Computed values

With GGA-PBE, we obtain for AgIn [P-6m2] (+0.75% uniaxial strain along [11-20]) an a of 3.246 Å, a c of 4.679 Å, a density of 8.616 g/cm³, a mean NN distance of 2.997 Å, a distance from silver to the closest atom in its first coordination shell of 2.997 Å and a distance from silver to the furthest atom in its first coordination sphere of 3.272 Å.
Calculations on rock salt lithium hydride (-3.6% (111) biaxial strain) with GGA-PBEsol yield an a of 3.890 Å, a density of 0.898 g/cm³, a mean NN distance of 1.945 Å, a distance from hydrogen to the closest atom in its first coordination shell of 1.945 Å, a distance from hydrogen to the furthest atom in its first coordination sphere of 1.945 Å and a perpendicular strain ε_⊥ along the (111) normal of 0.319 %. Experimentally, unstrained LiH (rock salt, Fm-3m) has a density of 0.77 g/cm³ (X-ray density). Experimentally, unstrained LiH (rock-salt, Fm-3m) has a = 4.085 Å (single crystal, 298 K, 6LiH isotopic composition, x-ray diffraction).
Calculations on Hf₂SSeTe₂ [P3m1] with MS2 (remark: doubtful: it includes the strain energy of another functional's geometry) yield a formation energy of -1.2 eV per atom.
Calculations on a 2D sheet of tungsten disulfide with GGA-PBE yield a WF of 5.7 eV.
Calculations on ZrHfSi₂O₈ [I-4m2] with PBE0@PBE yield a computed E_g^dir of 7.989 eV.
With PET-OMAD-S (machine-learned potential), we obtain for LiAsSe₂ [C2/m] an average volume per atom of 21 Å³ per atom. Experiment gives LiAsSe2 (Cc) a volume of 21.74 Å³/atom (100 K, diffraction).
With GGA-PBEsol, we obtain for Ni₂PtRuGe₄ [Pm] ((010)-plane biaxial strain: +1.5%, cell clamped out of plane) a density of states within about 0.2 eV of the Fermi energy of 0.340 states/eV per atom.
With AM05, we obtain for AlIr₃ [Pm-3m] a lowest zone-center optical phonon frequency (negative if imaginary) of 102.5 cm^-1.